NaAuTe2 (C2/m, No. 12)
functional: DFT-LDA
density of states within about 0.2 eV of the Fermi level: 0.176 states/eV per atom
mean Fermi velocity: 8.807 10⁵ m/s

Ca4Ti3O10 (I4/mmm, No. 139), under 20 GPa
functional: TPSSh
computed smallest direct gap: 3.341 eV

Li2RhGa (F-43m), +1.2% biaxial strain in the (001) plane
functional: MACE-MPA-0 (machine-learned potential)
volume: 13.7 Å³ per atom
experiment: unstrained Li2RhGa (F-43m): volume = 13.72 Å³/atom (diffraction)

MnFeNi4Ga2 (P4/mmm, No. 123), +1% uniaxial deformation along [001]
functional: HSE06 hybrid DFT
remark: doubtful: it relaxed to a cell whose proportions differ from the given one's by over 8%
density of states within about 0.2 eV of the Fermi level: 0.211 states/eV per atom
spin polarisation near the Fermi level: 15.01 %
largest spin moment on one atom: 4.101 μB
energy relative to the unstrained cell: 0.488 meV/atom
uniaxial stress, positive in tension: 0.951 GPa

BaSnTi2O6 (Cm, No. 8)
functional: r2SCAN meta-GGA
remark: doubtful
hole mass (harmonic mean over directions): 2.204 m_e

cubic perovskite TlNiF3, (110) in-plane biaxial strain of -2%
functional: r2SCAN meta-GGA
remark: doubtful: the result may have an error that comes from the set-up or the analysis
largest spin moment on one atom: 1.723 μB

TaNbMo2 (Pmmm, No. 47), (010) in-plane biaxial strain of -3%
functional: SOGGA
volume: 15.7 Å³ per atom

In4Al2N5As (P3m1), on the lattice of In4Ga2N5As
functional: r2SCAN+rVV10
mean distance to the nearest neighbour: 2.075 Å
mean distance from the Al site to its 4 nearest neighbours: 1.971 Å

C26H16O2 (P2_1/c, No. 14), under 1 GPa
functional: HSE06+D3
computed band gap: 2.52 eV

Ba4Al6O12S (I-43m)
functional: r2SCAN meta-GGA
remark: doubtful
hole mass (harmonic mean over directions): 5.766 m_e

W5Ta4Co (P4/mmm, No. 123)
functional: SOGGA11
density of states within about 0.2 eV of the Fermi level: 0.719 states/eV per atom
spin polarisation near the Fermi level: -5.57 %
largest spin moment on one atom: 0.971 μB

Sr4Te3 (R-3m)
functional: GAM
bulk modulus: 24 GPa

Lu2Ge2O5 (P-3m1, No. 164), using the Sc2Ge2O5 cell parameters
functional: r2SCAN+rVV10
computed smallest direct gap: 1.072 eV

CuIn2Bi (R3m, No. 160), (0001) in-plane biaxial strain of -1.2%
functional: r2SCAN meta-GGA
density of states within about 0.2 eV of the Fermi level: 0.417 states/eV per atom
mean Fermi velocity: 9.243 10⁵ m/s
mean in-plane stress, positive in tension: -0.794 GPa

CdPb4SSe4 (I4/m), on the lattice of MgPb4SSe4
functional: r2SCAN meta-GGA
hole mass (harmonic mean over directions): 0.254 m_e

Cr2MoVN4 (P-6m2), -1.5% biaxial strain in the (0001) plane
functional: optB86b-vdW
density of states within about 0.2 eV of the Fermi level: 0.498 states/eV per atom